NbMo (Pm-3m) / MS2 / average volume per atom 17 Å3/atom
TlTaO4 (Cmc21), biaxial ε∥ = -1.6%, (001) plane / DFT-PBE / average volume per atom 14 Å3/atom
AsAlO3 (R3m), at 3 GPa / PBEsol+D3(BJ) / average volume per atom 11 Å3/atom
In6NP3Sb2 (P3m1), uniaxial strain ∥ [1-100]: -2.4% / PET-OMat-S (machine-learned potential) / average volume per atom 27 Å3/atom
calcite-type FeBO3 (R-3c), +1.6% uniaxial strain along [0001] / DFT-PBEsol (remark: not the ground state) / average volume per atom 9 Å3/atom; vs experiment: unstrained FeBO3 (R-3c): volume = 8.95 Å³/atom (diffraction)
bct Sn (I4/mmm), started as I4/mmm / MACE-MPA-0 (machine-learned potential) / average volume per atom 27 Å3/atom; vs experiment: volume = 29.51 Å³/atom (diffraction)
trigonal Se, biaxial ε∥ = -0.5%, (0001) plane / PBE+D3 / average volume per atom 26 Å3/atom; vs experiment: unstrained Se (P3121): volume = 26.10 Å³/atom (diffraction)
Cs2ThF6 (P-62m) / LAK / average volume per atom 19 Å3/atom
Sn3Ge3N8 (Pm), +1% biaxial strain in the (001) plane / PET-MAD-S 1.6 (machine-learned potential) / average volume per atom 15 Å3/atom
Nb3Ag (P2/m) / PET-OMAD-S (machine-learned potential) / average volume per atom 17 Å3/atom
YAH (YAlO3) / DFT-r2SCAN / average volume per atom 12 Å3/atom; vs experiment: volume = 12.34 Å³/atom (diffraction)
zincblende GaAs (F-43m) / PET-OMat-S (machine-learned potential) / average volume per atom 24 Å3/atom; vs experiment: volume = 22.59 Å³/atom (diffraction)
Li2CuSb (F-43m) / DFT-PBEsol / average volume per atom 15 Å3/atom
Ge15Si (Pm), -1.5% uniaxial strain along [010] / GFN1-xTB (tight binding) / average volume per atom 24 Å3/atom
RhCo2Cu2B2 (Pbam) / DFT-PBE / average volume per atom 10 Å3/atom
SnSeS (P-3m1) / PBE+D3(BJ) / average volume per atom 23 Å3/atom
rocksalt CdO, P = 16 GPa / DFT (LDA) / average volume per atom 11 Å3/atom; vs experiment: CdO (Fm-3m) at ambient pressure: volume = 12.94 Å³/atom (diffraction)
Ba2CdSnH8 (P4mm), -3% biaxial strain in the (001) plane / PBE+D3(BJ) / average volume per atom 14 Å3/atom
ordered Al0.25In0.75Sb0.5As0.5 (Pm) / PET-OMAD-S (machine-learned potential) / average volume per atom 30 Å3/atom
hexagonal Pd2Ge (P-62m) / DFT-PBEsol / average volume per atom 15 Å3/atom
Na2CoSnO4 (C2/m) / DFT-PBE / average volume per atom 12 Å3/atom
Sr3P2As4Cl4 (P3m1) / rev-vdW-DF2 / average volume per atom 25 Å3/atom
Ba2ZrNbO6 (P4/mmm) / AM05 / average volume per atom 14 Å3/atom
ZrSi5C6 (P31m) / GFN1-xTB (tight binding) / average volume per atom 12 Å3/atom